First-principles data

[r2SCAN+SOC] Cr3WSb8 (P422), -3.6% biaxial strain in the (110) plane: net spin moment = 0.78 μ_B/atom
[DFT-PBEsol] Ru1 Ti2 (P-3m1): net spin moment = 0.25 μ_B/atom
[PBEsol+SOC] Mn1 Pt4 Ta2 V1 (Cmmm): net spin moment = 0.28 μ_B/atom
[r2SCAN-L] S3 Se1 V1 W1 (P3m1): net spin moment = 0.15 μ_B/atom
[B1WC] Cs1 F6 Fe1 (R-3m), at the lattice parameters of CsOsF6: net spin moment = 0.38 μ_B/atom
[DFT-HSE06] Bi1 Cu1 K3 Mg1 O6 (C2): net spin moment = 0.08 μ_B/atom
[PBEsol+U] Ge1 Mn2 S4 (I-42m), at the lattice parameters of Mn2GeSe4: net spin moment = 0.00 μ_B/atom
[HSE12] CoNi7 (Fm-3m): net spin moment = 1.04 μ_B/atom
[DFT (LDA)] Al1 Mn1 Pt1 Rh1 (F-43m), at the lattice parameters of MnCoPtAl: net spin moment = 1.08 μ_B/atom
[SCAN+rVV10] L12 VPd3, biaxial ε_∥ = +1.6%, (111) plane (remark: not the ground state): net spin moment = 0.33 μ_B/atom
[HSE06+D3] α-oxygen (C2/m): net spin moment = 1.00 μ_B/atom
[DFT-r2SCAN] Sr2Mn2OTe2F2 (I4/mmm), -1.5% uniaxial strain along [110], other dimensions held: net spin moment = 0.00 μ_B/atom
[DFT (LDA)] ε-triiron nitride: net spin moment = 1.49 μ_B/atom; vs lab value: saturation moment per atom = 1.5 μB (spontaneous magnetisation)
[DFT-r2SCAN] ordered Co4Si0.5Ge0.5 (P4/m): net spin moment = 1.31 μ_B/atom
[OFR2] SrPbFeNbO6 (F-43m) (remark: not the ground state): net spin moment = 0.50 μ_B/atom
[DFT-HSE06] Ga2 In2 N5 Ti1 (R3m): net spin moment = 0.09 μ_B/atom
[DFT (LDA)] Ba2 Bi1 O6 Os1 (R-3), [1-100] axis strained by +1.5%, remaining dimensions unchanged (remark: not the ground state): net spin moment = 0.30 μ_B/atom
[DFT-PBEsol] Co6 Hf1 Sn3 Zr2 (Immm): net spin moment = 0.50 μ_B/atom
[DFT-HSE06] In1 Mn2 Rh1 (F-43m), at the lattice parameters of Mn2CoIn: net spin moment = 2.15 μ_B/atom
[TM] Mn1 O2 Pd1 (R-3m), at the lattice parameters of PdCoO2: net spin moment = 0.52 μ_B/atom
[DFT-r2SCAN] Sr2Cu2CoO2S2 (I4/mmm) (remark: doubtful: the run may have ended in a false, metastable or unconverged electronic or spin state): net spin moment = 0.26 μ_B/atom
[DFT-PBEsol] Ge1 O4 V1 (I-4), [001] axis strained by -3%, remaining dimensions unchanged: net spin moment = 0.17 μ_B/atom
[r2SCAN+rVV10] Y2MnRe3Al4C2 (Fmmm), on the lattice of Y2MnFe3Al4C2: net spin moment = 0.14 μ_B/atom
[optB88-vdW+U] ordered CrAl0.5Ga0.5S3 (Cm): net spin moment = 0.60 μ_B/atom
[DFT-r2SCAN] Cu1 Ge2 Mn1 Y1 (I-4m2), uniaxially strained by -1.5% along [110]: net spin moment = 0.74 μ_B/atom
[SOGGA] Mg5 Sn2 Ti1 (C222): net spin moment = 0.10 μ_B/atom
[DFT-r2SCAN] Fe2BiSbO8 (Immm): net spin moment = 0.00 μ_B/atom
[DFT (LDA)] La1 Mg6 Ti1 (P4/mmm) (remark: not the ground state): net spin moment = 0.00 μ_B/atom
[DFT-r2SCAN] Cr1 F6 Sr1 (R-3): net spin moment = 0.25 μ_B/atom
[LDA+SOC] Fe2 O7 Sb2 (C2/m) (remark: not the ground state): net spin moment = 0.74 μ_B/atom
[vdW-DF2] F2 Mn2 O1 S2 Sr2 (I4/mmm): net spin moment = 0.00 μ_B/atom
[DFT-r2SCAN] Fe1 Pd1 Pt1 Ta1 (I-4m2), biaxial ε_∥ = +1%, (001) plane: net spin moment = 0.53 μ_B/atom